Computed values

Q: What does DFT-PBEsol give for B2 BeCo?
A: The D(E) averaged from about 0.2 eV below to about 0.2 eV above EF is 0.923 states/eV per atom, the average vF is 3.552 10⁵ m/s, the spin polarisation of the electronic states near the Fermi level is -52.23 % and the largest local magnetic moment (spin contribution) is 0.407 μB.

Q: What does DFT-PBE give for YSc3In2N6 in Cm (uniaxially strained by -2.25% along [100], zero transverse strain)?
A: The strain energy is 6.090 meV/atom and the tension-positive uniaxial stress is -6.930 GPa.

Q: What does DFT-PBEsol give for Sr2RuNbO6 in P4/mbm?
A: The V/N is 12.4 Å³ per atom.

Task: estimate the SCAN result for Ba2CaMoO6 in Fm-3m (-1.5% biaxial strain in the (001) plane).
Answer: V/N 14.4 Å³ per atom
In experiments on unstrained Ba2CaMoO6 (Fm-3m), the volume is 14.71 Å³/atom (diffraction).